First-principles data

Crystal  Space group  Case  Functional  Remark  Result  experimental value
trigonal Mo2 Nb1 S8 W1  P3m1  neutral vacant Mo site (Va_{Mo}) (site 2 of 2), pure-element reservoirs, 36-atom supercell  LDA  doubtful: it includes the strain energy of another functional's geometry  formation energy 7.08 eV  -
hexagonal Al1 Cu1  P-6m2  substitutional Co impurity at the Cu site (Co_{Cu}), 1 out of 18  optB88-vdW  doubtful: it includes the strain energy of another functional's geometry  substitution energy -0.77 eV  -
cubic ZnS  -  -  mBJ  -  calculated largest spacing between adjacent energy levels near the Fermi level 3.792 eV; calculated energy gap between occupied and unoccupied states 3.792 eV  band gap = 3.7 eV (zinc blende)
wurtzite AlAs  P63mc  (11-20) surface, 6.0 Å film  HSE06@PBE  -  calculated band gap 1.63 eV  bulk AlAs (F-43m): band gap = 2.16 eV